Within rev-vdW-DF2, In5PAs4 (I-4m2) is found to have a calculated band-gap energy of 0.00 eV. Within evGW0@r²SCAN, ordered Cd₀.₇₅Hg₀.₂₅Te (R3m) (under uniaxial strain of +1.5% in the [11̄00] direction) is found to have a calculated band-gap energy of 0.94 eV. Experimentally, Cd0.75Hg0.25Te (alloy, F-43m) has an optical gap of 1.03 eV (film, electrodeposited, annealed at 300 C, optical absorption). Within GW (G0W0 from r²SCAN), BaO₁₀Si₂Sr₅ (Fmm2) is found to have a calculated band-gap energy of 5.66 eV. CdMg₂Te₄Zn (I4̄2m) was studied in LC-ωPBE, where its calculated band-gap energy equals 6.96 eV. AuClINa (R3m) was studied in HSE06, where its calculated band-gap energy equals 3.65 eV. PdPb2 (I4/mcm) (on the lattice of PdIn2) was studied in HSE12s, where its calculated band-gap energy equals 0.00 eV. When unstrained PdPb2 (I4/mcm) is measured, the band gap is 0 eV (a metal, no gap). Within r²SCAN+SOC, AlIrLi₂O₄ (P2/m) (-2% biaxial strain parallel to (100)) is found to have a calculated band-gap energy of 1.75 eV. BePb₄SSe₄ (R3m) was studied in B3PW91, where its calculated band-gap energy equals 1.55 eV.